Computed values

Within rVV10, bowieite (dirhodium trisulfide) is found to have a calculated band gap of 0.18 eV. Experimentally, it has a band gap of 0.8 eV (orthorhombic, thermal gap).
Ba4Ge3S9Cl2 in P63 was studied in PBE0, where its calculated band gap equals 4.56 eV. As measured, it has a band gap of 2.91 eV (hexagonal).
SrHfO3 in Pnma was studied in B3LYP, where its calculated band gap equals 6.13 eV. Measurements on SrHfO3 (Pnma) find a band gap of 6.1 eV (film, spectroscopic ellipsometry).
CsLu7S11 in Cmce (on the r2SCAN+rVV10 structure) was studied in HSE06 with spin-orbit coupling, where its calculated band gap equals 2.74 eV.
Within BLYP, paraelectric SbSI in Pnma (remark: it relaxed far from the starting structure) is found to have a calculated band gap of 1.80 eV. As measured, SbSI (Pnma) has an optical gap of 1.95 eV (paraelectric, 300 K, optical absorption edge).
Rb3Nb2AsSe11 in Cc (lattice parameters and atomic positions from r2SCAN+rVV10) was studied in r²SCANh, where its calculated band gap equals 1.97 eV.
Within revPBE, CuHg(SeO3)2 in P21/c (remark: it relaxed far from the starting structure) is found to have a calculated band gap of 1.04 eV.
Within r²SCAN0, tetragonal CsAuI3 perovskite in I4/mmm is found to have a calculated band gap of 2.04 eV. When CsAuI3 (I4/mmm) is measured, the optical gap is 1.31 eV (distorted perovskite, optical reflectivity).
Within revTPSS, Ba3Bi2TeO9 in P-3c1 is found to have a calculated band gap of 2.21 eV.
Within PBE0, ErCl3 in C2/m (remark: 4f levels left out) is found to have a calculated band gap of 7.42 eV.
Within G0W0 from r²SCAN, zinc-blende beryllium telluride (geometry: r2SCAN) is found to have a calculated band gap of 3.22 eV. When it is measured, the band gap is 2.8 eV (indirect).
Within PBE+D3, zircon-type LuPO4 in I41/amd is found to have a calculated band gap of 5.99 eV. As measured, it has an optical gap of 8.6 eV (host exciton creation energy).
Within G0W0 from r²SCAN, Na2CdSnS4 in C2 (lattice parameters and atomic positions from r2SCAN+rVV10) is found to have a calculated band gap of 3.60 eV.
cubic cobalt diselenide was studied in vdW-DF-cx, where its calculated band gap equals 0.00 eV. In the lab, it shows a band gap of 0 eV (a metal, no gap).
Within GLLB-SC, Cs2Cd3Te4 in Ibam (lattice parameters and atomic positions from r2SCAN+rVV10) is found to have a calculated band gap of 3.06 eV. Measurements on it find a band gap of 2.45 eV (direct).
Within HSE06, MnNb2O6 in Pbcn is found to have a calculated band gap of 3.84 eV.